TiVGe2Si2 in C2, No. 5 / PBEsol / atomic volume 14.0 Å³ per atom
Ni2AgSn in Fm-3m, No. 225 / PET-MAD-S 1.6 (machine-learned potential) / atomic volume 14.5 Å³ per atom
LiAg2Cd in Fm-3m, No. 225 / PBEsol / atomic volume 16.9 Å³ per atom
Al3InGa2As6 in P1, No. 1 / PET-OMat-S (machine-learned potential) / atomic volume 24.5 Å³ per atom
ScInSiGeO7 in P1, No. 1 / LDA / atomic volume 11.9 Å³ per atom
rutile-type ZnF2 / SevenNet-0 (machine-learned potential) / atomic volume 12.2 Å³ per atom; vs experimental value: volume = 11.55 Å³/atom (diffraction)
orthorhombic Cu2MnGeS4 / MACE-MPA-0 (machine-learned potential) / atomic volume 19.4 Å³ per atom
CsLiBr2 in P4/nmm / r2SCAN / atomic volume 33.6 Å³ per atom